Computed values

formula, symmetry, functional, remark, result, measured
ZnMn3O4, "P63mc, hexagonal", r2SCAN+U, -, "largest atomic magnetic moment 4.03 μ_B; saturation magnetization 0.00 T; lowest energy among non-FM spin configurations, referenced to FM -101 meV per magnetic atom", -
AlMoO4, C2/m, r2SCAN+U, -, "largest atomic magnetic moment 0.46 μ_B; saturation magnetization 0.00 T; lowest energy among non-FM spin configurations, referenced to FM -5 meV per magnetic atom", -
K3Mn2AuO4, "P4/mmm, tetragonal", r2SCAN, -, "largest atomic magnetic moment 3.00 μ_B; saturation magnetization 0.00 T; lowest energy among non-FM spin configurations, referenced to FM -181 meV per magnetic atom", -
CuMgMn3Ti3O12, "P1, triclinic", r2SCAN, the magnetic order is undecided, "largest atomic magnetic moment 3.87 μ_B; saturation magnetization 0.00 T; lowest energy among non-FM spin configurations, referenced to FM -24 meV per magnetic atom", -
EuTl3, "Pm-3m, cubic", r2SCAN, -, "largest atomic magnetic moment 6.91 μ_B; saturation magnetization 0.00 T; magnitude of the spin polarisation of the Fermi-level density of states 0.0 %; lowest energy among non-FM spin configurations, referenced to FM -9 meV per magnetic atom", -
MgNiSe2, "P-3m1, trigonal", r2SCAN, -, "largest atomic magnetic moment 1.39 μ_B; saturation magnetization 0.00 T; lowest energy among non-FM spin configurations, referenced to FM -36 meV per magnetic atom", -
rhombohedral chromium(III) chloride, "R-3, rhombohedral", r2SCAN+rVV10, the magnetic order is undecided, "largest atomic magnetic moment 2.70 μ_B; saturation magnetization 0.40 T; lowest energy among non-FM spin configurations, referenced to FM 0.0 meV per magnetic atom", "ordered moment 2.86 μB (single crystal, for Cr, 5.5 K, single-crystal neutron diffraction), saturation magnetisation 0.39 T (BiI3 type)"
Ruddlesden–Popper Sr3Co2O5Cl2, -, r2SCAN, -, largest atomic magnetic moment 2.52 μ_B; saturation magnetization 0.00 T, -
Sc2IrO6, "P-31m, trigonal", r2SCAN, -, largest atomic magnetic moment 0.96 μ_B; saturation magnetization 0.00 T, -
Y3Sn, "P63/mmc, hexagonal", PBE, -, "largest atomic magnetic moment 0.24 μ_B; saturation magnetization 0.12 T; magnitude of the spin polarisation of the Fermi-level density of states 12 %; lowest energy among non-FM spin configurations, referenced to FM 0.0 meV per magnetic atom", -
Mn3Rh, "Pmma, orthorhombic", r2SCAN, -, "largest atomic magnetic moment 3.80 μ_B; saturation magnetization 0.00 T; magnitude of the spin polarisation of the Fermi-level density of states 0.0 %; lowest energy among non-FM spin configurations, referenced to FM -265 meV per magnetic atom", "Mn3Rh (cubic, Pm-3m): ordered moment 3.5 μB (for Mn, 4.2 K)"
MnCrO3, "P-1, triclinic", r2SCAN+U, -, largest atomic magnetic moment 3.31 μ_B; saturation magnetization 0.00 T, -
Cu2Pd3F10, "P21/c, monoclinic", r2SCANh, -, largest atomic magnetic moment 1.43 μ_B; saturation magnetization 0.12 T, -
Na2MnO2, Cccm, r2SCAN, -, "largest atomic magnetic moment 3.74 μ_B; saturation magnetization 0.00 T; lowest energy among non-FM spin configurations, referenced to FM -190 meV per magnetic atom", -
LiCrH2, "C2/m, monoclinic", r2SCAN, -, "largest atomic magnetic moment 2.73 μ_B; saturation magnetization 0.00 T; magnitude of the spin polarisation of the Fermi-level density of states 0.0 %; lowest energy among non-FM spin configurations, referenced to FM -403 meV per magnetic atom", -
CuFe2S3Br, "Cm, monoclinic", r2SCAN, -, "largest atomic magnetic moment 3.38 μ_B; saturation magnetization 0.00 T; lowest energy among non-FM spin configurations, referenced to FM -461 meV per magnetic atom", -
CoHfF6, "Fm-3m, cubic", r2SCAN, -, "largest atomic magnetic moment 2.64 μ_B; saturation magnetization 0.00 T; lowest energy among non-FM spin configurations, referenced to FM -2 meV per magnetic atom", -
AgSnF8, "C2/m, monoclinic", PBE, -, "largest atomic magnetic moment 0.35 μ_B; saturation magnetization 0.00 T; lowest energy among non-FM spin configurations, referenced to FM -3 meV per magnetic atom", -
NpCoB4, "I4/mmm, tetragonal", r2SCAN, -, "largest atomic magnetic moment 3.19 μ_B; saturation magnetization 0.00 T; magnitude of the spin polarisation of the Fermi-level density of states 0.0 %; lowest energy among non-FM spin configurations, referenced to FM -18 meV per magnetic atom", -
Ba2BiMnO6, "Fm-3m, cubic", r2SCAN+U, -, largest atomic magnetic moment 3.14 μ_B; saturation magnetization 0.00 T; magnitude of the spin polarisation of the Fermi-level density of states 0.0 %, -
FeVO3, "R3c, rhombohedral", PBE+U, -, "largest atomic magnetic moment 3.76 μ_B; saturation magnetization 0.00 T; lowest energy among non-FM spin configurations, referenced to FM -182 meV per magnetic atom", "FeVO3 (phase not stated): saturation moment per atom 0.03 μB (4.2 K, at 11 kG, weak net moment, vibrating coil magnetometer)"
RbScCl3, "P63/mmc, hexagonal", r2SCAN+D3, -, largest atomic magnetic moment 0.12 μ_B; saturation magnetization 0.02 T; magnitude of the spin polarisation of the Fermi-level density of states 54 %, -
Ni4PdO5, I4/m, r2SCAN+U, -, largest atomic magnetic moment 1.65 μ_B; saturation magnetization 0.00 T, -
Sr2NbMoO6, P21/c, r2SCAN+rVV10, -, "largest atomic magnetic moment 1.38 μ_B; saturation magnetization 0.00 T; lowest energy among non-FM spin configurations, referenced to FM -151.2 meV per magnetic atom", -
SrGeRuO5, "C2/c, monoclinic", r2SCAN, -, "largest atomic magnetic moment 0.83 μ_B; saturation magnetization 0.00 T; lowest energy among non-FM spin configurations, referenced to FM -165 meV per magnetic atom", -
ScCo5, "P6/mmm, hexagonal", r2SCAN, -, "largest atomic magnetic moment 1.88 μ_B; saturation magnetization 1.18 T; magnitude of the spin polarisation of the Fermi-level density of states 71 %; lowest energy among non-FM spin configurations, referenced to FM 101 meV per magnetic atom", -
CdMnO3, "R-3, rhombohedral", PBE, -, "largest atomic magnetic moment 2.39 μ_B; saturation magnetization 0.00 T; lowest energy among non-FM spin configurations, referenced to FM -22 meV per magnetic atom", -
CsFe2O4, "P-62c, hexagonal", r2SCAN+U, -, "largest atomic magnetic moment 3.41 μ_B; saturation magnetization 0.00 T; lowest energy among non-FM spin configurations, referenced to FM -172 meV per magnetic atom", -
Na2Gd6C3F8, "P-3m1, trigonal", PBE, -, "largest atomic magnetic moment 6.83 μ_B; saturation magnetization 0.00 T; lowest energy among non-FM spin configurations, referenced to FM -2 meV per magnetic atom", -
Li3Co2(PO4)(P2O7), "C2, monoclinic", r2SCAN+U, -, "largest atomic magnetic moment 2.61 μ_B; saturation magnetization 0.00 T; lowest energy among non-FM spin configurations, referenced to FM -2 meV per magnetic atom", -
CoCu3In2, "P63/mmc, hexagonal", r2SCAN, -, "largest atomic magnetic moment 1.80 μ_B; saturation magnetization 0.00 T; magnitude of the spin polarisation of the Fermi-level density of states 0.0 %; lowest energy among non-FM spin configurations, referenced to FM -165 meV per magnetic atom", -
Lu2NiMnO6, "P21/c, monoclinic", PBE+U, -, "largest atomic magnetic moment 2.81 μ_B; saturation magnetization 0.53 T; lowest energy among non-FM spin configurations, referenced to FM 6 meV per magnetic atom", "saturation moment per atom 0.52 μB (2.5 K, magnetometry)"